DFT results

As measured, MoO2 (P42/mnm) has a volume of 11.02 Å³/atom (diffraction). With MACE-MPA-0 (machine-learned potential), we obtain for rutile MoO2 (space group P42/mnm, #136) a V/N of 12.2 Å³/atom.
With PBE, we obtain for GaHg (space group P213) (-1% uniaxial strain along [001]) (remark: doubtful) a strain-induced change in total energy of -0.124 meV per atom.
With PBE, we obtain for TaAlN2 (space group P-3m1) a V/N of 9.8 Å³/atom.
Measurements on AlCuS2 (I-42d) find a band gap of 3.4 eV. Calculations on chalcopyrite AlCuS2 with r²SCAN0 yield a theoretical direct band gap of 4.038 eV.
With PBE, we obtain for MgZnO2 (space group P3m1) (-2% uniaxial strain along [0001]) a strain-induced change in total energy of 1.909 meV per atom and a σ_uniaxial (tensile > 0) of -2.185 GPa.
Calculations on Ba2ZrTiO6 (space group Pmm2) (-2.25% biaxial strain in the (001) plane, other dimensions held) with PBEsol (remark: doubtful: it includes the strain energy of another functional's geometry) yield a strain-induced change in total energy of -6.778 meV per atom.
Calculations on Cr4Sm3Ge2Si2 (space group Immm, #71) with PBE yield a formation energy of -0.41 eV per atom.
Calculations on Al5InP6 (space group P3m1, #156) with MACE-MPA-0+D3(BJ) (machine-learned potential) yield a V/N of 21.1 Å³/atom.
With vdW-DF-C09, we obtain for Zr2HfSiO8 (space group C2/m, #12) (remark: doubtful: it includes the strain energy of another functional's geometry) a formation energy of -3.39 eV per atom.
Measurements on AlN (hexagonal, P63mc) find a formation enthalpy of -1.648 eV/atom (298 K). Calculations on AlN (space group Pa-3, #205) with MACE-MPA-0 (machine-learned potential) yield a formation energy of -1.09 eV per atom.
Calculations on Mo3TaSe8 (space group P-6m2, #187) (+0.8% (0001) biaxial strain) with PBE+D3(BJ) yield a (0001) out-of-plane strain of -0.275 %.
With HSE06@PBE, we obtain for an atomically thin sheet of CdSn3O4 (at the lattice parameters of Sn3ZnO4) (remark: doubtful) an ionization potential of 5.94 eV.
With PBE, we obtain for PtNi3Ge2Si2 (space group Pm) (+1.5% biaxial strain in the (100) plane) a longest Pt–neighbour distance in the first coordination sphere of 2.898 Å and a (100) out-of-plane strain of -1.394 %.
With PBE, we obtain for ordered Ge0.625Si0.375 (space group Cm, #8) (-1.5% (001) biaxial strain) a V/N of 22.0 Å³/atom.
With PBE, we obtain for Ga2S2Se (space group Imm2, #44) (+2.4% biaxial strain in (100), no Poisson relaxation) a wavenumber of the lowest-lying optical phonon at the Brillouin zone centre (negative if imaginary) of 43.90 1/cm.
With PBE, we obtain for Ag3CuCl2Br2 (space group R-3m) a cell length a of 3.935 Å, a cell length c of 39.43 Å, a mass density of 5.820 g/cm^3, a mean distance to the closest neighbouring atom of 2.775 Å, a d_min(Ag–first shell) of 2.830 Å and a longest Ag–neighbour distance in the first coordination sphere of 2.896 Å.
Calculations on Zn2SrSb2 (space group P-3m1, #164) with RPBE (remark: doubtful: it includes the strain energy of another functional's geometry) yield a formation energy of -0.48 eV per atom.
With PBEsol, we obtain for cristobalite-type BAsO4 (remark: without LO-TO splitting) a highest optical phonon frequency at Γ of 941 1/cm.
When unstrained SnO2 (tetragonal, P42/mnm) is measured, the band gap is 3.6 eV. With PBE0, we obtain for rutile SnO2 (space group P42/mnm, #136) (-1.5% (001) biaxial strain) a theoretical direct band gap of 3.238 eV.
With GFN1-xTB (tight binding), we obtain for ordered AlAs0.75Sb0.25 (space group Cm, #8) (+1% (010) biaxial strain) a strain-induced change in total energy of 1.703 meV per atom and an avg. in-plane stress (+ = tension) of 1.184 GPa.
Calculations on Ti2HfBa3O9 (space group Amm2, #38) with TPSS yield a V/N of 13.6 Å³/atom.
Calculations on RhMnLiO4 (space group Imma, #74) (uniaxial strain ∥ [100]: +2%) with PBE+U yield a max. atomic spin moment ms of 3.306 μ_B.
With AM05, we obtain for Pt2ZrCo2 (space group I4/mmm, #139) (remark: doubtful: it includes the strain energy of another functional's geometry) a formation energy of -0.30 eV per atom.
Calculations on PbTaNb2O6 (space group Amm2) with LDA yield a formation energy of -2.34 eV per atom.
With PBE+D3(BJ), we obtain for WMo2S6 (space group Cm) (-0.75% uniaxial strain along [010]) a longest W–neighbour distance in the first coordination sphere of 2.402 Å and an average transverse strain of 0.161 %.
Calculations on ordered Sn0.5Si2.5C (space group Cm, #8) (-3% (001) biaxial strain) with GFN1-xTB (tight binding) yield a V/N of 16.9 Å³/atom.
With EAM (force field), we obtain for 4H hexagonal Ag (+2.4% biaxial strain in (0001), no Poisson relaxation) a strain-induced change in total energy of 13.63 meV per atom and an avg. in-plane stress (+ = tension) of 5.014 GPa.
When unstrained ErNiSb (F-43m) is measured, the volume is 20.55 Å³/atom (diffraction). Calculations on half-Heusler ErNiSb (space group F-43m) (-0.75% biaxial strain in the (001) plane) with PBEsol yield a V/N of 20.2 Å³/atom.
Calculations on cubic PbCsBr3 (space group Pm-3m, #221) (uniaxial strain ∥ [110]: -1.5%) with r2SCAN (remark: without LO-TO splitting) yield a highest optical phonon frequency at Γ of 96 1/cm.
Calculations on Ba2F2ClI (space group P4mm, #99) (uniaxial strain ∥ [110]: +0.5%) with PBEsol yield an average transverse strain of -0.172 %.
Calculations on alpha-GaPO4 (space group P3121) (+2.4% biaxial strain in the (0001) plane) with PBE (remark: doubtful) yield a harmonic average of the effective mass of holes over crystal directions of 5.162 m_e.
Calculations on MoSSe (space group P-3m1, #164) (at the lattice parameters of HfSSe) with LDA (remark: doubtful) yield a N(E) within ~0.2 eV of EF of 0.528 states/eV per atom.